Calculations on D022 VNi3 (I4/mmm) (+1.5% biaxial strain in the (001) plane) with TM yield a volume per atom of 11 Å³ per atom. In experiments on unstrained VNi3 (I4/mmm), the volume is 11.31 Å³/atom (diffraction).
With rigid-ion Morse (force field), we obtain for MgZn3O4 (P3m1) (uniaxial strain ε = +1.5% along [0001]) a volume per atom of 12 Å³ per atom.